## AlInO3 (R3c)
DFT-LDA results
remark: doubtful: it includes the strain energy of another functional's geometry
ΔEf: -2.63 eV per atom

## MnBi2Te4 (No. 166), atomically thin sheet, number of layers: 2
DFT-LDA results
ionisation energy: 4.73 eV

## ε-Ag3Sn (No. 59), (100)-oriented surface, 4.9 Å slab
r²SCAN+rVV10 results
remark: doubtful: it includes the strain energy of another functional's geometry
surface formation energy: 0.93 J/m^2

## diamond-cubic Ge (No. 227)
HSEsol results
theoretical largest gap near EF: 0.254 eV
theoretical occupied-unoccupied gap: 0.254 eV

## InCl (Cmcm), (001) surface, 13.4 Å film
r2SCAN meta-GGA results
ionisation energy: 5.16 eV

## FeNiCu (No. 156), (11-20)-oriented surface, 6.2 Å slab
DFT (PBEsol) results
surface formation energy: 2.42 J/m^2

## WMoCuAl5 (P4/mmm), Pd substituting for Cu, 1 in 4
DFT (PBE) results
lattice parameter a: 3.804 Å
lattice constant c: 8.259 Å
mean dopant–neighbour distance over the 12 closest atoms: 2.743 Å
relative change in volume per atom: 0.911 %

## Mg2Sn2As3 (No. 160), (11-20)-oriented surface, 8.1 Å slab
r2SCAN meta-GGA results
remark: doubtful: it includes the strain energy of another functional's geometry
surface formation energy: 0.48 J/m^2

## Hf3Ru2 (No. 147), substitutional Fe on the Ru site (8-fold site), 1 out of 12
DFT (PBE) results
lattice parameter a: 6.961 Å
lattice constant c: 4.686 Å
mean dopant–neighbour distance over the 2 closest atoms: 2.218 Å
relative change in volume per atom: -1.115 %

## NaMgAs (No. 129), (001)-oriented surface, 7.2 Å slab
MACE-MPA-0 (machine-learned potential) results
surface formation energy: 0.28 J/m^2

## LaRu2P2 (No. 139), (100)-oriented surface, 8.1 Å slab
DFT-LDA results
remark: doubtful: it includes the strain energy of another functional's geometry
surface formation energy: 1.94 J/m^2

## Hf5C2N3 (No. 166), (100)-oriented surface, 8.3 Å slab
PET-OMAD-S (machine-learned potential) results
surface formation energy: 3.70 J/m^2

## NiCu3 (Cmmm), neutral Cu vacancy (next to 10 Cu and 2 Ni), 32-atom cell, Cu-rich
DFT (PBE) results
remark: doubtful: it includes the strain energy of another functional's geometry
E_form: 1.13 eV

## rock-salt SrTe (Fm-3m), (110) surface, 14.0 Å film
HSE06@PBE results
theoretical VBM–CBM gap: 2.29 eV
experimental value: bulk SrTe (Fm-3m): smallest direct gap = 3.6 eV (optical spectroscopy)

## Mn3S2Se (Immm), (010) surface, 4.9 Å film
PET-OMat-S (machine-learned potential) results
surface formation energy: 0.24 J/m^2

## MgCdZnTe3 (P3m1), (11-20) surface, 9.1 Å film
WC results
electron affinity: 3.61 eV